Sr3Ag2O6 (Pmmm); r²SCAN; formation energy per atom: -1.78 eV atom⁻¹
LuOI (P4/nmm); optB86b-vdW; net magnetization: 0.00 μB per atom
half-Heusler TiIrSb; r²SCAN; computed smallest direct gap: 1.95 eV [experiment: smallest direct gap 2.4 eV (powder, diffuse reflectance)]
TlAs₄O₆(N₃) (P6/mmm); r²SCAN+rVV10; mean atomic volume: 16.1 A^3/atom
Na₂PtS₂ (C2/m); DD-r²SCANH with spin-orbit coupling; computed band gap: 2.46 eV
PrPdCdZn₃ (P6̄m2); a learned potential, quasi-harmonic to first order, on a structure that the potential relaxed and DFT didn't; MLIP-predicted CLTE at T = 300 K, averaged over the three axes: 16.5 10⁻⁶/K; MLIP-predicted mode-averaged Gruneisen parameter at T = 300 K: 2.05; α_V K_T (300 K, ML potential): 4.40 MPa/K; MLIP-predicted coefficient of thermal expansion α_a at 300 K: 19.5 10⁻⁶/K; coefficient of thermal expansion in the b direction at 300 K calculated with a machine learning interatomic potential: 19.5 10⁻⁶/K; MLIP-predicted c-axis CTE at 300 K: 10.5 10⁻⁶/K
monazite LaPO₄, temperature: 300; r²SCAN; r2SCAN Boltzmann-transport lattice thermal conductivity κ_l along the best-conducting direction at 300 K: 4.10 W/(m·K); direction-averaged phonon thermal conductivity of the isotopically pure crystal at 300 K from the Boltzmann transport equation with r2SCAN: 3.31 W/(m·K); Γ_4ph/Γ_total of heat-carrying phonons at 300 K (r2SCAN, BTE): 7 %; phonon mean free path at 50% cumulative lattice thermal conductivity at 300 K (BTE, r2SCAN): 19.7 nm
Nb₆B₂C (P3̄1m); r²SCAN; formation energy per atom: -0.38 eV atom⁻¹
alpha-Ta₂C; PBEsol; logarithmically averaged phonon energy ħω_log: 19.3 meV; electron–phonon coupling constant times mean square phonon energy: 219 meV²
KCuTiS₃ (Pnma); r²SCAN; computed Kane parameter E_p for the transition across the lowest direct bandgap: 0.00 eV
TlCrS₂ (R3m); r²SCAN (remark: the magnetic order is undecided); maximum magnetic moment on an individual atom: 2.82 Bohr magnetons; μ_0M: 0.42 T; ferromagnetic stabilization energy relative to the lowest competing magnetic order: 1 meV per magnetic atom [experiment: TlCrS2 (phase not stated): saturation moment per atom 0.497 μB (powder, 3 K)]
BaI₂F (P4/nmm); r²SCAN; lowest plasma energy ħω_p over all polarisations: 0.00 eV; solar absorptance of a flat surface: 46 %; plasmonic figure of merit −ε′/ε″ at 633 nm: 3.05; reflectance at 633 nm: 62 %; visible light transmittance of a film 10 nm thick: 97 %
LaCuAl₃ (I4mm); r²SCAN; net magnetization: 0.00 μB per atom
CdTeO₄ (P2/c); r²SCAN; CBM effective mass: 0.27 m_e
NaInPb₆ (P6̄m2); linear response in PBEsol; total EPC strength: 1.01
ZrIrSb (F-43m), element: Sb; PBEsol, harmonic; lowest Γ-point optical phonon frequency (PBEsol, negative if imaginary): 173 1/cm; PBEsol maximum zone-center phonon frequency without the nonanalytic term: 203 1/cm; lowest phonon frequency at cell-doubling q-points (PBEsol, negative if imaginary): 90 1/cm; largest imaginary phonon frequency from PBEsol (shown as negative, 0 if none): 0 1/cm; PBEsol highest phonon frequency ω_max: 241 1/cm; average phonon frequency (PBEsol): 160 1/cm
Hg₂Nb₂O₆Se (I4̄2d); r²SCAN; net magnetization: 0.00 μB per atom
CsAgO₂ (Cmcm), temperature: 300; Boltzmann equation in PET-MAD, on a structure that the potential relaxed and DFT didn't; κ_C/(κ_P + κ_C) at 300 K (phonon BTE, ML potential): 4 %; relative weight of the four-phonon channel in the scattering of phonons that carry heat, from MLIP-based Boltzmann transport at 300 K: 17 %; cutoff MFP giving half of the total lattice thermal conductivity at 300 K by the BTE with a machine-learned force field: 8.0 nm
ZrTe₃ (Cmcm); vdW-DF3-opt2; D_calc: 7.01 g/cm3; energy above the convex hull of competing phases: 162 meV per atom; electronic density of states at the Fermi level N(E_F): 0.41 per eV per atom [experiment: ZrTe3 (P21/m): density 6970 kg/m³]
SrPt₃Al₂ (P6/mmm); PBEsol; electrical resistivity at 300 K: 10.6 μΩ·cm
Cu₄TiTe₄ (P4̄3m); r²SCAN+rVV10; D_calc: 6.40 g/cm3; energy above the convex hull of competing phases: 30 meV per atom; cohesive energy: 3.81 eV atom⁻¹
Ba₃Ge₂O₄Te₃ (R3m); r²SCAN; mean atomic volume: 29.3 A^3/atom
Ra2SrCl6 (P-6); r²SCAN+rVV10 (remark: without LO-TO splitting); top zone-centre optical mode: 225 1/cm
KMgI₃ (R3̄c); r²SCAN+rVV10; net magnetization: 0.00 μB per atom
Ga₄Al₆Sn (I4/mmm), wavelength: 633, thickness: 10; PBE; mean absorption cross section per unit volume of a small sphere in water at wavelengths from 700 to 1350 nm: 0.5 μm² per μm³; ⟨ε_2^inter⟩ (λ = 800–2500 nm): 100.6
NbOBrF (Imm2); r²SCAN+rVV10; D_calc: 4.72 g/cm3; energy above the convex hull of competing phases: 46 meV per atom; cohesive energy: 5.42 eV atom⁻¹
TlRhTe2 (P-3m1); r²SCAN; ρ_ph(300 K) along the best-conducting direction (r2SCAN): 56.31 μΩ·cm; r2SCAN electrical resistivity anisotropy ratio (max/min): 1.55; r2SCAN electron-phonon resistivity at 77 K in the Ziman approximation: 13.51 μΩ·cm; r2SCAN phonon-limited TCR at 300 K: 0.34 % per K; Drude relaxation time at 300 K: 12.2 fs; intraband plasma energy at the r2SCAN level: 2.51 eV
2H-LiTaSe₂ (P6₃/mmc); r²SCAN; formation energy per atom: -1.11 eV atom⁻¹
ScTcB4 (Cmmm); r²SCAN; mean atomic volume: 9.6 A^3/atom
CaPdPb (P6̄2m); r²SCAN; D_calc: 8.43 g/cm3; energy above the convex hull of competing phases: 6 meV per atom; cohesive energy: 3.69 eV atom⁻¹; electronic density of states at the Fermi level N(E_F): 0.48 per eV per atom
LiLa₂SbO₆ (C2/m); DD-r²SCANH with spin-orbit coupling; computed band gap: 6.65 eV
Cs₂SnO₃ (Cmcm); r²SCAN; static dielectric constant ε_0: 13.8